Computed values

indium monosulfide (C2/m), 2D slab, 1L / PBEsol+D3(BJ) / calculated energy gap: 2.0 eV [experiment: bulk InS (Pnnm): band gap = 1.9 eV (single crystal, 300 K, optical measurements)]
Ta3Nb2C5 (Cm) / PBEsol / a-axis lattice constant: 12.59 angstrom / lattice parameter b: 3.026 angstrom / unit-cell edge length c: 5.965 angstrom / D_calc: 11.55 g cm⁻³ / mean nearest-neighbour (NN) spacing: 2.252 angstrom / angle β between the conventional lattice vectors a and c: 94.04 degrees
Na2Li2TeSe (R3m) / PET-MAD-S 1.6 (machine-learned potential) / atomic volume: 25 Å^3/atom
ZnCdO₂ (P3m1) / PBEsol / a-axis lattice constant: 3.373 angstrom / unit-cell edge length c: 5.631 angstrom / D_calc: 6.279 g cm⁻³ / mean nearest-neighbour (NN) spacing: 2.016 angstrom / shortest interatomic contact: 1.938 angstrom
In₂TeSe (R3m), 2D slab, 3-layer / PBE+D3(BJ) (remark: doubtful) / electron affinity (EA): 4.3 eV
CdZn4Te5 (R3m) / PET-OMAD-S (machine-learned potential) / Hill shear modulus: 20.61 GPa / VRH Young's modulus: 53.85 GPa / C11: 77.16 GPa / C12: 31.58 GPa / C13: 28.23 GPa / C33: 86.77 GPa
Mn₂ThGe₂ (I4/mmm) / PBEsol / DOS within ~0.2 eV of E_F: 0.521 states/eV per atom / electron spin polarization in an energy window around E_F: -5.49 % / Hill shear modulus: 67.18 GPa / VRH Young's modulus: 174.7 GPa / C11: 201.6 GPa / C12: 151.1 GPa
Mo4Se3Te5 (Cm), neutral Mo vacancy (site 4 of 4), 24-atom cell, from the pure elements / rVV10 / formation energy E_f: 3.5 eV
iron(II) selenide (P4/nmm), 2D slab, 1L / LDA (remark: doubtful) / DOS within ~0.2 eV of E_F: 0.714 states/eV per atom
Ir₂RuSi₆(100) slab (I4/mmm), slab thickness = 7.9 Å / rVV10 (remark: doubtful: it includes the strain energy of another functional's geometry) / γ_surf: 1.3 J/m2
gray arsenic, neutral V_As, 32 atoms per supercell / PBEsol / DOS within ~0.4 eV of E_F: 0.264 states/eV per atom
Sn₂GeSi(112̄0) slab (R3m), H-capped slab of thickness 6.4 Å / optB86b-vdW / electron affinity (EA): 3.6 eV
CuAu-ordered Ga₂SbAs / PBE / bulk modulus B: 51 GPa
RhPt₂(0001) slab (P3̄m1), slab thickness = 13.6 Å / PBEsol (remark: doubtful: it includes the strain energy of another functional's geometry) / γ_surf: 1.8 J/m2
rutile NiF2 (P42/mnm) / PBEsol (remark: doubtful) / formation enthalpy: -1.4 eV/atom [experiment: formation enthalpy = -652 kJ/mol (rutile)]
IrPd2NiSi2 (P3m1), (11-20) surface, 7.9 Å film / PBE (remark: doubtful: it includes the strain energy of another functional's geometry) / γ_surf: 1.6 J/m2